BiLaO₃ (R3c) by HSE06 => calculated minimum direct band gap 4.62 eV, calculated band-gap energy (incl. SOC) 4.14 eV, volumetric mass density 7.37 g cm⁻³, energy relative to competing phases 89 meV atom⁻¹
RhSm₂Ca₅ (C2/m), wavelength: 633, thickness: 10 by PBEsol => CIELAB b* 7, C* value in CIELAB colour space 7, solar absorptance of a flat surface 40 %, visible light transmittance of a film 10 nm thick 45 %, width of the photon-energy range with indefinite permittivity 0.00 eV, polarised reflectance contrast ΔR at 633 nm 7 points
InNb₄Zr₂ (Cmmm) by r2SCAN+rVV10 => volumetric mass density 8.08 g cm⁻³, energy relative to competing phases 89 meV atom⁻¹, atomisation energy per atom 6.02 eV per atom, electronic density of states at the Fermi level N(E_F) 1.28 per eV per atom
Mg₅CuO₆ (P4/mmm) by r2SCAN+U => calculated energy band gap 0.00 eV
Sr2CdH4F2 (I4/mmm) by G0W0@r2SCAN => onset energy of fast electron-initiated impact ionization (G0W0) 6.1 eV, calculated G0W0 band gap used for the impact ionization rates 3.79 eV, G0W0 onset energy for rapid impact ionization by hot holes 6.5 eV, electron lifetime τ(E_c + 15 eV) from G_0W_0 0.63 fs
AlMo₂Nb (Cmmm) by r2SCAN => cell volume per atom 15.9 Å^3/atom
γ-dinickel orthosilicate, temperature: 300, grain: 20 by r2SCAN+U (remark: without scattering by spins) => maximum directional κ_L at 300 K from the r2SCAN+U phonon Boltzmann transport equation 28.11 W/m-K, κ_l,avg (300 K, isotopically pure, BTE, r²SCAN+U) 28.86 W/m-K, κ_L along a at 300 K (BTE, r2SCAN+U) 28.11 W/m-K, lattice thermal conductivity along the b axis at 300 K (BTE, r2SCAN+U) 28.11 W/m-K, c-axis lattice thermal conductivity at 300 K from the Boltzmann transport equation with r2SCAN+U 28.11 W/m-K
Cs₄Al₂O₆ (P1̄) by r2SCAN => volumetric mass density 4.36 g cm⁻³, energy relative to competing phases 50 meV atom⁻¹, atomisation energy per atom 4.43 eV per atom
Tl₂Sb₂O₉P₂ (P2₁/c) by r2SCAN => magnetization M 0.00 Bohr magnetons per atom
VBO₄ (I4̄) by r2SCAN+U => calculated energy band gap 3.34 eV
osmium disilicide (Cmce) by QSGW => QSGW direct band gap 1.58 eV
Rh₂GaFeO₆ (R3) by r2SCAN+U => volumetric mass density 6.88 g cm⁻³
(011̄2)-oriented PtRh surface (R3̄m) by r2SCAN => electron work function 5.47 eV
aluminum fluoride oxide (P6̄m2) by r2SCAN => magnetization M 0.00 Bohr magnetons per atom
AlLiSiS₄ (P4̄2c) by r2SCAN+rVV10 => cell volume per atom 25.7 Å^3/atom
(101̄0)-oriented AlBe₄Pt surface (P6̄m2) by r2SCAN => E_surf 1.62 J/m2
FeWGe (F4̄3m), temperature: 900, bands: hse06, carriers: holes, doping: 19 by strained cells' stresses (r2SCAN) => longitudinal (P-wave) modulus fed into AMSET 394 GPa
(0001)-oriented Hf₄AsN₄Br₂ surface (P6₃/mmc) by r2SCAN+D4 => E_surf 0.10 J/m2
manganese pyroantimonate (P3₁21) by r2SCAN+U => cell volume per atom 11.9 Å^3/atom [lab value: volume = 11.80 Å³/atom (diffraction)]
Cu₄Ge₉O₂₀ (I4₁/a) by r2SCAN+U => ΔH_f -1.57 eV per atom
Ag₂CaTe₂ (P3̄m1) by G0W0 with spin-orbit coupling => calculated energy band gap 1.79 eV
alpha-anhydrous beryllium sulfate by r2SCAN+rVV10 => volumetric mass density 2.58 g cm⁻³, energy relative to competing phases -174 meV atom⁻¹, atomisation energy per atom 5.08 eV per atom [lab value: density = 2.443 g/cm³ (tetragonal, 298 K)]
Co₃CuO₇ (P1̄) by r2SCAN => maximum on-site magnetic moment 0.87 μ_B, μ_0M 0.48 T, abs(P(E_F)) 99 %, energy gain of the FM state over the most stable alternative spin configuration 5 meV per magnetic atom
scandium(III) iodide (R3̄c) by HSE06 => calculated energy band gap 2.54 eV
SnGa₄O₇ (Pmn2₁) by HSE06 => cell volume per atom 14.9 Å^3/atom
Ni₄SiB (P4/nbm) by r2SCAN => bulk modulus B 236 GPa
TaCuLi₂Se₄ (P4̄2m) by r2SCAN => ΔH_f -0.99 eV per atom
Ni₆NbTa (P4/mmm) by r2SCAN => bulk modulus B 237 GPa
MgHg2ZnSe4 (I-42m) by r2SCAN => magnetization M 0.00 Bohr magnetons per atom
HgCs₂SiTe₄ (C2/c) by r2SCAN+rVV10 => volumetric mass density 5.16 g cm⁻³, energy relative to competing phases -4 meV atom⁻¹, atomisation energy per atom 2.83 eV per atom
C14 WBe2 (P63/mmc) by r2SCAN => magnetization M 0.00 Bohr magnetons per atom
Sn23O44 (P2/m), gap: G0W0, wavelength: 589, thickness: 500 by G0W0@r2SCAN => calculated G0W0 band gap to which the spectrum is shifted 1.98 eV, calculated E_g^QP (G₀W₀) 1.98 eV